La3Al5O12 (space group Ia-3d) was studied in r2SCAN, where its volume per atom equals 12 Å³/atom.
Al4O2(BO4)(BO3) (space group Cmc21) was studied in r2SCAN+rVV10, where its volume per atom equals 10 Å³/atom. When Al4O2(BO4)(BO3) (C2/m) is measured, the volume is 10.30 Å³/atom (293 K, diffraction).
Within r2SCAN+rVV10, Na2Y2CuHg2 (space group I4/mmm) is found to have a volume per atom of 25 Å³/atom.
Within r2SCAN, Ni4Zn3Sn (space group C2/m) is found to have a volume per atom of 13 Å³/atom.
MgGa2GeP4 (space group Pmn21) was studied in r2SCAN, where its volume per atom equals 21 Å³/atom.
Within r2SCAN, Cu4Be (space group P21/m) is found to have a volume per atom of 11 Å³/atom.
K2S2 (space group Cmce) was studied in r2SCAN+rVV10, where its volume per atom equals 31 Å³/atom.
Within r2SCAN, Ba7In4HfTa4O24 (space group R3m) is found to have a volume per atom of 14 Å³/atom.